Simulation summary

DFT-LDA run on Cd2Zn2Se3Te (Pm) finished: calculated ε(lowest unoccupied) − ε(highest occupied) = 0.166 eV
DFT (PBEsol) run on CSi7 (P-4m2), neutral Si vacancy (site 1 of 4), 32-atom cell, C-rich finished: formation energy E_f = 2.6 eV
MS-B86bl run on NbScO₄(110) surface (C2/m, no. 12), 7.4 Å thick film finished: calculated electronic band gap = 4.0 eV; vs lab value: NbScO4 (P2/c): optical gap 4.8 eV (from a fit with excitons, not a Tauc plot, at room temperature, by diffuse reflectance, on a powder)
HSEsol run on Hg₂Ba (Imma, no. 74), substitutional Au impurity at the Hg site, 1/16 substitution finished: electronic DOS in a window of about ±0.4 eV centered on the Fermi energy = 0.625 states/eV per atom
HSE06 hybrid DFT run on In (I4/mmm), Pt substituting for In, 1 in 32 finished: electronic DOS in a window of about ±0.4 eV centered on the Fermi energy = 0.405 states/eV per atom
DFT (PBEsol) run on Zr2MoGe6 (C222), (001) surface, 6.9 Å film finished: γ_surf = 1.6 J/m²
mBEEF run on Ga₃InAu₄La₂ (P4̄m2, no. 115), neutral vacancy on the Au sublattice (site 3 of 3), 30-atom supercell finished: electronic DOS in a window of about ±0.4 eV centered on the Fermi energy = 0.532 states/eV per atom
DFT (PBEsol) run on SnNi₄SiO₈ (F4̄3m, no. 216) finished: atomic volume = 10 Å³/atom
r2SCAN meta-GGA run on AgYBaSe₃(110) surface (Cmcm, no. 63), 8.1 Å thick film finished: calculated direct band gap = 2.329 eV
r2SCAN meta-GGA run on Ru₂Si(010) surface (Pnma, no. 62), 8.0 Å thick film finished: γ_surf = 2.4 J/m²
mBEEF run on Na₄H₈InBO₈Cl₂ (P4̄m2, no. 115) finished: effective mass of electrons = 0.58 m_e
r2SCAN+SOC run on Ti₄CSb₂(001) surface (I4/mmm, no. 139), 7.0 Å thick film finished: electronic DOS in a window of about ±0.2 eV centered on the Fermi energy = 0.956 states/eV per atom
r2SCAN+rVV10 run on Sc₄Se₄TeS (C2/m, no. 12) finished: calculated electronic band gap = 1.4 eV
r2SCAN meta-GGA run on MgCaGe (P31m, no. 157), neutral vacancy on the Mg sublattice, 27-atom supercell finished: average outward breathing displacement of the defect's nearest neighbours = -0.023 Å, maximum atomic displacement in the host lattice = 0.207 Å
HSE06 hybrid DFT run on AgScSe₂(100) surface (P2₁2₁2₁, no. 19), 4.0 Å thick film finished: electron affinity χ = 3.6 eV
HISS+SOC run on Te (P212121), (010) surface, 4.2 Å film finished: calculated electronic band gap = 1.1 eV; vs lab value: bulk Te (trigonal): band gap 0.33 eV (300 K, direct)
r2SCAN meta-GGA run on Heusler InPd₂Ti(110) surface, 11.2 Å thick film finished: ⟨d_NN⟩ = 2.683 Å, slab thickness between the outermost nuclei = 9.386 Å, shortest nearest-neighbor distance = 2.631 Å
DFT (PBEsol) run on LiKS (P6₃/mmc, no. 194) finished: atomic volume = 22 Å³/atom
DFT (PBEsol) run on Al₂MnGe(001) surface (Cmcm, no. 63), 15.7 Å thick film finished: WF = 3.7 eV
MN15-L run on In₂BPAs₂ (Imm2, no. 44) finished: electronic DOS in a window of about ±0.4 eV centered on the Fermi energy = 0.045 states/eV per atom
r2SCAN meta-GGA run on NiMo₂ (I4/mcm, no. 140) finished: lattice parameter along the a axis = 5.922 Å, c = 4.781 Å, mass density = 9.927 g/cm^3, ⟨d_NN⟩ = 2.485 Å, shortest nearest-neighbor distance = 2.391 Å
LAK run on Ga₂Al₂InBP₆ (Cm, no. 8) (remark: doubtful: it includes the strain energy of another functional's geometry) finished: alloy formation enthalpy from the Cm parent compounds InGa₄BP₆ and InAl₄BP₆ = -2.929 meV atom⁻¹
TASK run on MoMgF₅ (C2/c, no. 15), substitutional Sc impurity at the Mg site, 1/4 substitution (remark: not the ground state) finished: net μ_spin per cell = 11 Bohr magnetons, maximum local spin moment = 2.485 Bohr magnetons
r2SCAN meta-GGA run on Sc4CuAg3O8 (R-3m) finished: atomic volume = 14 Å³/atom